First-principles data

1. PtBiS (space group #198): GGA-PBEsol computed electronic band gap 0.00 eV
2. V2IrRh5 (space group #38): r2SCAN+rVV10 computed electronic band gap 0.00 eV
3. Pd2Au4InSn7 (space group #1): GGA-PBEsol computed electronic band gap 0.00 eV
4. TiNbAlN (space group #187): r2SCAN meta-GGA computed electronic band gap 0.00 eV
5. HfPdBi (space group #189): N12 computed electronic band gap 0.00 eV
6. Zr3TaTe8 (space group #166): HSE06+D3(BJ) computed electronic band gap 0.00 eV
7. gallium(II) sulfide (space group #12), two-dimensional (2D) nanosheet, 3 layers: DFT-LDA computed electronic band gap 1.85 eV [experiment: GaS (hexagonal layered, P63/mmc): optical gap 3.02 eV (few layers, film, 2 layers, UV-visible absorption spectroscopy)]
8. NbMo (space group #129): HSE06 hybrid DFT computed electronic band gap 0.00 eV
9. Sr8Ag (space group #139): HISS computed electronic band gap 0.00 eV
10. Nb2MoWB2 (space group Pm): r2SCAN meta-GGA computed electronic band gap 0.00 eV
11. CsAc2F7 (space group #65), (100) surface plane, 7.8 Å film: HISS+SOC computed electronic band gap 8.03 eV
12. W2MoGe2Si4 (space group #107), (110) surface plane, 4.6 Å film: r2SCAN meta-GGA computed electronic band gap 0.00 eV
13. CdInSbS (space group #160), (11-20) surface plane, 8.8 Å film: r2SCAN+SOC computed electronic band gap 1.44 eV
14. Ba4Ag2N, (010)-oriented slab, about 12 Å thick (on the ordered crystal's own axes), with Sr for the outermost Ba: HSE06 hybrid DFT computed electronic band gap 0.00 eV
15. SrCa2Al, (110)-oriented slab, about 8 Å thick (on the ordered crystal's own axes): HSE06 hybrid DFT computed electronic band gap 0.00 eV
16. Ta2NbMo8 (space group #12), (001) surface plane, 13.7 Å film: HSE12s computed electronic band gap 0.00 eV
17. Lu4Te3S4 (space group #12): B1WC computed electronic band gap 2.15 eV
18. CoGa2 (space group #70), (010) surface plane, 6.5 Å film: GGA-PBEsol computed electronic band gap 0.00 eV
19. Zr3Ti5Cd4Au4 (space group #6): r2SCAN meta-GGA computed electronic band gap 0.00 eV
20. Ta2W2S7Se (space group #8), two-dimensional (2D) nanosheet, 1 layer: HSE06+D3(BJ) computed electronic band gap 0.45 eV
21. Sn5Te6 (space group #12): DFT-LDA computed electronic band gap 0.00 eV
22. CoCu3 (space group C2/m), (010) surface, 3.7 Å film: HSE06 hybrid DFT computed electronic band gap 0.00 eV
23. La3Li3Bi4 (space group #220): HSE06 hybrid DFT computed electronic band gap 0.68 eV
24. Pb4Cd2O4BrCl3 (space group P1): HSE06 hybrid DFT computed electronic band gap 3.28 eV
25. Ba3SiS3O2 (space group #35): HSE06 hybrid DFT computed electronic band gap 3.83 eV
26. RbLiO (space group #62), (010) surface plane, 8.7 Å film: GGA-PBEsol computed electronic band gap 1.49 eV
27. TaIr2, (010)-oriented slab, about 12 Å thick: HSE06 hybrid DFT computed electronic band gap 0.00 eV
28. HfAg4Zn5 (space group #123), (110) surface plane, 4.3 Å film: r2SCAN+D3(BJ)-ATM computed electronic band gap 0.00 eV
29. Sr3Al2Ge4 (space group #12), (110) surface plane, 7.9 Å film: r2SCAN+D3(BJ) (remark: doubtful: the gap is so narrow that the bands may be crossed or inverted) computed electronic band gap 0.02 eV
30. LaPdGe2 (space group #63): rev-vdW-DF2 computed electronic band gap 0.00 eV
31. TiTa2Mo6 (space group #162), (11-20) surface plane, 7.7 Å film: r2SCAN+SOC computed electronic band gap 0.00 eV
32. Ba2ThAg2Se5 (space group #12), (100) surface plane, 6.3 Å film: r2SCAN meta-GGA computed electronic band gap 0.82 eV